Tl2WCl6 (Fm-3m) / PBEsol / incompressibility: 23 GPa
Fe<sub>2</sub>PdMn (P3m1, #156), under biaxial strain of +1% in the (0001) plane / PBEsol (remark: not the ground state; doubtful) / magnetic moment per atom: 0.5 μ_B/atom
TiCoCuAl (Pmmm, #47) / PBEsol / DOS near E<sub>F</sub> (about ±0.2 eV): 0.780 states/eV per atom / Fermi velocity averaged over the Fermi surface: 3.282 10⁵ m/s
CoRu<sub>2</sub> (Fm-3m, #225) / r2SCAN (remark: doubtful: it includes the strain energy of another functional's geometry) / formation energy per atom: 0.7 eV atom⁻¹
CsLiH4SO5 (Cm), -1.5% biaxial strain in the (001) plane / PET-OMat-S+D3(BJ) (machine-learned potential) / volume: 12 Å³ per atom [experiment: unstrained CsLiH4SO5 (Cm): volume = 12.84 Å³/atom (diffraction)]
Ru3Si (Fm-3m), on the lattice of Fe3Si / SevenNet-l3i5 (machine-learned potential) / lowest zone-centre optic mode frequency (negative when imaginary): 223.1 1/cm
InGaSSe (R3m), -0.8% biaxial strain in the (0001) plane / PBE+D3 / calculated electronic band gap: 0.8 eV
Ga<sub>5</sub>P<sub>4</sub>Sb (Imm2, #44) / PBE / volume: 22 Å³ per atom
KLaSn<sub>2</sub>O<sub>6</sub> (P4/mmm, #123), +2% (110) biaxial strain, out-of-plane dimension fixed / PBE / energy relative to the unstrained structure: 10.84 meV atom⁻¹ / average in-plane stress (σ<sub>xx</sub> + σ<sub>yy</sub>)/2 (tensile > 0): 6.222 GPa
In<sub>2</sub>GaAlO<sub>6</sub> (Cm, #8), under biaxial strain of -3% in the (001) plane / HSE06@PBE / calculated electronic band gap: 3.4 eV
B2 PdCu (Pm-3m, #221) / r2SCAN+rVV10 / Fermi velocity averaged over the Fermi surface: 4.113 10⁵ m/s / shear modulus (VRH average): 54.12 GPa / VRH Young's modulus: 147.7 GPa / second-order elastic constant C<sub>11</sub>: 210.3 GPa / second-order elastic constant C<sub>12</sub>: 168.1 GPa / second-order elastic constant C<sub>44</sub>: 99.55 GPa
In3PBi2 (P3m1) / PBEsol / shear modulus (VRH average): 15.86 GPa / VRH Young's modulus: 42.20 GPa / second-order elastic constant C<sub>11</sub>: 63.94 GPa / second-order elastic constant C<sub>12</sub>: 31.65 GPa / second-order elastic constant C<sub>13</sub>: 27.11 GPa / second-order elastic constant C<sub>33</sub>: 74.09 GPa
alpha-Si<sub>3</sub>N<sub>4</sub>, under biaxial strain of -0.5% in the (11-20) plane / GFN1-xTB (tight binding) / energy relative to the unstrained structure: 0.591 meV atom⁻¹ / average in-plane stress (σ<sub>xx</sub> + σ<sub>yy</sub>)/2 (tensile > 0): -1.710 GPa
Cr<sub>3</sub>Mo<sub>3</sub>CN<sub>5</sub> (P3m1, #156) / MACE-MPA-0 (machine-learned potential) / formation energy per atom: -0.2 eV atom⁻¹
Zn2As2O7 (C2/m) / PET-OMat-S+D3(BJ) (machine-learned potential) / volume: 12 Å³ per atom [experiment: Zn2As2O7 (C2/c): volume = 12.13 Å³/atom (240 K, diffraction)]
HfZrTiN3 (P3m1) / PW91 (remark: doubtful: it includes the strain energy of another functional's geometry) / formation energy per atom: -2.0 eV atom⁻¹
GeSiO<sub>4</sub> (Cmmm, #65) / vdW-DF-C09 / volume: 9 Å³ per atom
PbSnSSe (R3m, #160), under biaxial strain of -1% in the (0001) plane / PBEsol / energy relative to the unstrained structure: 1.425 meV atom⁻¹ / average in-plane stress (σ<sub>xx</sub> + σ<sub>yy</sub>)/2 (tensile > 0): -0.809 GPa
MoNi<sub>3</sub>Ge<sub>2</sub>Si<sub>2</sub> (Pm, #6) / PBE / volume: 14 Å³ per atom
K<sub>2</sub>Li<sub>3</sub>GaO<sub>4</sub> (P2<sub>1</sub>/c, #14), under biaxial strain of +1.6% in the (001) plane / PET-OMat-S+D3(BJ) (machine-learned potential) / volume: 12 Å³ per atom
Pt<sub>2</sub>Pd<sub>2</sub>GeSi<sub>3</sub> (Pm, #6), uniaxial [100] strain of -3.6% / r2SCAN / calculated electronic band gap: 0.0 eV
BiPSe4 (Cmcm) / LAK / volume: 33 Å³ per atom
InGaN<sub>2</sub> (P-4m2, #115), under biaxial strain of +1% in the (001) plane / PBEsol (remark: without LO-TO splitting) / highest-frequency Γ mode without LO–TO splitting: 601 1/cm
MgFBr (P6<sub>3</sub>/mmc, #194), uniaxial [1-100] strain of +1.2% / LAK / volume: 23 Å³ per atom